With LAK, we obtain for Nb2CAs MAX phase a longitudinal speed of sound of 6.93 km/s, a transverse speed of sound of 4.04 km/s and a Debye temperature of 542 K. In experiments on it, the Debye temperature is 520 K (211 MAX phase, calorimetric).

With RPBE, we obtain for cubic cesium hexabromostannate(IV) a lattice constant a of 11.847 Å. Experimentally, it has a = 10.79 Å (J1_1 (K2PtCl6 type), diffraction).

With r²SCAN0, we obtain for indium trichloride (InCl3) (space group C2/m, no. 12) a calculated band gap of 6.26 eV.

With PBE+D3, we obtain for MnP-type nickel monosilicide a volume of 11.8 Å³ per atom. Experimentally, it has a volume of 12.15 Å³/atom (diffraction).

Calculations on Ba3InS4Cl (space group I4/mcm, no. 140) (cell and ions relaxed in r2SCAN+rVV10) with HISS yield a calculated least direct gap of 4.46 eV.

With vdW-DF2, we obtain for CdCl2-type nickelous iodide (space group R-3m, no. 166) (remark: in its own antiferromagnetic order) a net moment of 0.00 μB per atom.

With B3LYP, we obtain for zinc blende aluminium nitride (remark: without LO-TO splitting) a top optical phonon of 650 cm⁻¹. In the lab, AlN (F-43m) shows a highest zone-centre phonon of 646 cm⁻¹ (film, infrared spectroscopic ellipsometry).

Calculations on rhombohedral S (space group R-3) with HSEsol yield a Debye temperature of 166 K. In the lab, S (α, orthorhombic, Fddd) shows a Debye temperature of 250 K (40 K).

Calculations on face-centered cubic iridium with LDA yield a bulk modulus of 408 GPa. In the lab, it shows a bulk modulus of 355 GPa (fcc).

Calculations on zinc telluride (ZnTe) (space group F-43m, no. 216) with optB86b-vdW yield an isotropic shear modulus of 22.3 GPa, an isotropic Young's modulus of 57.7 GPa, an isotropic Poisson's ratio of 0.293, an elastic constant C11 of 65.6 GPa, an elastic constant C12 of 36.9 GPa and an elastic constant C13 of 36.9 GPa. As measured, it has a shear modulus of 23.5 GPa, a Young's modulus of 61.1 GPa, a Poisson's ratio of 0.3 (isotropic average of measured elastic constants), a C11 of 71.3 GPa (300 K) and a C12 of 40.7 GPa (300 K).

Calculations on cadmium germanium diphosphide chalcopyrite with r²SCAN+D4 yield a lattice constant a of 5.739 Å and a lattice constant c of 10.790 Å. Experiment gives it a = 5.741, c = 10.775 Å (chalcopyrite, 298 K).

With HSEsol, we obtain for jeppeite (potassium hexatitanate) a calculated band gap of 4.59 eV. Experimentally, it has a band gap of 3.5 eV (powder).

Calculations on Ce3Al (space group P63/mmc) with r²SCAN+rVV10 yield a lattice constant a of 6.710 Å and a lattice constant c of 5.283 Å. As measured, it has a = 7.04 Å (Ni3Sn type, low-temperature form).

With HSE06+D3, we obtain for perovskite YTiO3 a highest phonon at Γ with LO-TO splitting of 711 cm⁻¹.

Calculations on zero-dimensional perovskite tetracesium lead hexabromide with PBEsol yield a volume of 41.6 Å³ per atom. In experiments on it, the volume is 42.74 Å³/atom (293 K, diffraction).

Calculations on Bi2Ge3O9 (space group P63/m, no. 176) with LDA yield an isotropic shear modulus of 34.1 GPa, an isotropic Young's modulus of 86.1 GPa, an isotropic Poisson's ratio of 0.264, an elastic constant C11 of 122 GPa, an elastic constant C12 of 30.0 GPa and an elastic constant C13 of 39.1 GPa.

With optB86b-vdW, we obtain for Cr3B4 (space group Immm, no. 71) a spin moment of Cr of 0.00 μB.

Calculations on NaCl-type calcium monoselenide with RPBE yield a bulk modulus of 43 GPa. Experiment gives it a bulk modulus of 51 GPa.

With PBE, we obtain for diamond cubic elemental silicon an elastic constant C33 of 153 GPa, an elastic constant C44 of 74.1 GPa and an elastic constant C66 of 74.1 GPa. Experiment gives it a C33 of 166.1 GPa (single crystal, sample axes, axes 1 and 2 not cube axes, laser ultrasonics group velocity) and a C44 of 80 GPa (cubic).

Calculations on Pb3(B3O7)(NO3) (space group Pnma, no. 62) with r²SCAN, corrected for spin-orbit coupling yield a calculated least direct gap of 3.40 eV.

Calculations on Th2Se5 (space group Pbcn, no. 60) with PBEsol yield an energy of formation of -1.58 eV per atom.

With RPBE, we obtain for HgIn2Te4 (space group I-42m) an isotropic shear modulus of 10.7 GPa, an isotropic Young's modulus of 26.6 GPa, an isotropic Poisson's ratio of 0.238, an elastic constant C11 of 27.3 GPa, an elastic constant C12 of 15.7 GPa and an elastic constant C13 of 10.7 GPa. When it is measured, the C11 is 43.1 GPa (defect stannite, single crystal, ultrasonic pulse superposition), the C12 is 25.4 GPa (defect stannite, single crystal, 77 K or room temperature, ultrasonic pulse superposition) and the C13 is 21.8 GPa (defect stannite, single crystal, ultrasonic pulse superposition).

With B3LYP, we obtain for B1 strontium monoxide an electronic permittivity of 3.32. When it is measured, the electronic permittivity is 3.2 (rock-salt).

Calculations on Ag7PbP3S12 (space group P21/c, no. 14) with PBEsol yield a volume of 20.8 Å³ per atom. In the lab, it shows a volume of 21.37 Å³/atom (293 K, diffraction).

Calculations on ZrIrSn (space group P-62c, no. 190) with LAK yield a volume of 19.9 Å³ per atom. In the lab, ZrIrSn (P-62m) shows a volume of 18.88 Å³/atom (diffraction).

Calculations on zinc-blende AlP (space group F-43m) with PBE0 yield a bulk modulus of 91 GPa. In experiments on it, the bulk modulus is 95 GPa.

With HSE06, we obtain for B1 potassium hydride an energy of formation of -0.22 eV per atom. In the lab, it shows a formation enthalpy of -13.6 kcal/mol (298 K).

Calculations on B2 TiCo (space group Pm-3m) with revTPSS yield an energy of formation of -0.41 eV per atom. When it is measured, the formation enthalpy is -82.6 kJ/mol (298 K, direct synthesis calorimetry).

With HSE06, corrected for spin-orbit coupling, we obtain for SnF4 (space group I4/mmm) an energy of formation of -2.47 eV per atom. Experimentally, SnF4 (I4/mmm) has a formation enthalpy of -1188 kJ/mol (298.15 K).

With vdW-DF3-opt2, we obtain for rock-salt BaO (space group Fm-3m) an isotropic shear modulus of 38.1 GPa, an isotropic Young's modulus of 98.0 GPa, an isotropic Poisson's ratio of 0.286, an elastic constant C11 of 136 GPa, an elastic constant C12 of 46.2 GPa and an elastic constant C13 of 46.2 GPa. In the lab, it shows a shear modulus of 36.7 GPa, a Poisson's ratio of 0.297 (isotropic average of measured elastic constants), a C11 of 126 GPa and a C12 of 50 GPa (experimental value quoted from Madelung's handbook).

Calculations on barium manganese trioxide (BaMnO3) (space group P63mc, no. 186) (after r2SCAN+U structural relaxation) with LC-ωPBE yield a calculated band gap of 9.26 eV.

Calculations on forsterite (dimagnesium silicate) with HSE06 yield a volume of 10.4 Å³ per atom. In the lab, it shows a volume of 10.37 Å³/atom (295 K, diffraction).